* CrPdAs in P-62m, (10-10) surface, 16.8 Å film: r²SCAN work function 4.67 eV
* (100)-oriented BaPdGe3 surface in I4mm, thickness t = 9.1 Å: HSE (remark: doubtful: it includes the strain energy of another functional's geometry) surface energy 0.73 J/m²
* copper germanium sulfide in Imm2, substitutional Mn impurity at the Ge site, 1/5 substitution: HSE density of states within about 0.4 eV of the Fermi level 0.176 states/eV per atom, spin polarisation near the Fermi level 47.12 %, net spin moment of the cell 3.234 μB, largest spin moment on one atom 4.168 μB
* Zr5SnSb2 in C2/c, neutral H interstitial defect, cell size N_atoms = 32: HSE density of states within about 0.4 eV of the Fermi level 0.578 states/eV per atom
* MgNiSi in P4/nmm, substitutional Cu impurity at the Ni site, 1/8 substitution: WC density of states within about 0.4 eV of the Fermi level 0.475 states/eV per atom
* NbIr8 in I4/mmm, (110) surface, 17.4 Å film: TASK work function 4.92 eV
* W2Mo3S9Se, neutral Se-on-S antisite (site 1 of 9) in a sheet, cell size N_atoms = 30: HISS calculated widest gap near the Fermi level 2.264 eV, calculated gap between filled and empty levels 2.264 eV
* La2MnIr3P4 in P-4m2, neutral vacant P site (site 1 of 3), cell size N_atoms = 30: HSE density of states within about 0.4 eV of the Fermi level 0.330 states/eV per atom, spin polarisation near the Fermi level 9.62 %, net spin moment of the cell 12.45 μB, largest spin moment on one atom 4.084 μB
* (100)-oriented SrCu4Ga4 surface in I4/m, thickness t = 8.3 Å: r²SCAN surface energy 1.02 J/m²
* CrVO4-type indium phosphate, substitutional Pb impurity at the In site, 1/8 substitution: HSE calculated widest gap near the Fermi level 2.127 eV, calculated gap between filled and empty levels 0.990 eV, net spin moment of the cell 1 μB, largest spin moment on one atom 0.236 μB [experiment: undoped InPO4 (orthorhombic, Cmcm): band gap 4.5 eV]
* MoCu2Al6 in P-3m1, substitutional W impurity at the Mo site, 1/4 substitution: GGA-PBEsol density of states within about 0.4 eV of the Fermi level 0.430 states/eV per atom
* orthorhombic AgCNS in Pnnm, Te substituting for S, 1 in 8: DFT-LDA (remark: doubtful: it includes the strain energy of another functional's geometry) substitution energy 1.02 eV
* Sc4Co3Ga in P4/mmm, substitutional Pb impurity at the Ga site, 1/4 substitution: GGA-PBEsol substitution energy 0.95 eV
* Ba2MgRuO6 in Fm-3m, substitutional Zn impurity at the Mg site, 1/4 substitution: r2SCAN+rVV10 (remark: not the ground state) density of states within about 0.4 eV of the Fermi level 0.331 states/eV per atom, spin polarisation near the Fermi level 96.33 %, net spin moment of the cell 8 μB, largest spin moment on one atom 1.183 μB
* Ni2Mo3O8 in P63mc, H substituting for O (next to 2 Mo and 2 Ni), 1 in 16: HSE03 (remark: doubtful: the cells may differ in a second way, such as a distortion that only some of them made, so their differences needn't come from the stated change) calculated widest gap near the Fermi level 0.450 eV, calculated gap between filled and empty levels 0.450 eV, largest spin moment on one atom 1.718 μB [experiment: undoped Ni2Mo3O8 (polar hexagonal A2Mo3O8 (kamiokite type), P63mc): band gap 1.7 eV (single crystal, optical transmittance)]
* Mn3Co5Ni2 in P4/mmm: PET-OMat-S (machine-learned potential) (remark: not the ground state) elastic constant C44 128.7 GPa, Poisson's ratio (Hill average) 0.095
* AgTe3I in Pmna: HSE calculated widest gap near the Fermi level 1.739 eV, calculated gap between filled and empty levels 1.739 eV
* V2TaNbO8 in Immm: GGA-PBEsol formation energy -2.58 eV per atom
* indium bismuthide in P4/nmm, substitutional S impurity at the Bi site, 1/16 substitution: TM density of states within about 0.4 eV of the Fermi level 0.342 states/eV per atom
* (110)-oriented indium antimonide-IV surface in Cmcm, thickness t = 4.3 Å: GGA-PBEsol (remark: doubtful: the cells may differ in a second way, such as a distortion that only some of them made, so their differences needn't come from the stated change) work function 4.66 eV [experiment: InSb (F-43m): work function 4.75 eV (single crystal, (110) face, n-type)]
* In3Ga2P4Sb in Cm: MACE-MPA-0 (machine-learned potential) elastic Debye temperature 285.7 K
* (110)-oriented Zr4NbZn5 surface in P4/mmm, thickness t = 7.1 Å: GGA-PBEsol work function 4.20 eV
* chalcopyrite copper gallium diselenide, substitutional Tl impurity at the Ga site, 1/8 substitution: r²SCAN lattice constant a 5.641 Å, lattice constant c 11.20 Å, mean distance from the doped site to its 4 nearest neighbours 2.661 Å, change in volume per atom 2.119 %
* Ru4Ni in Immm: r2SCAN+rVV10 density of states within about 0.2 eV of the Fermi level 0.906 states/eV per atom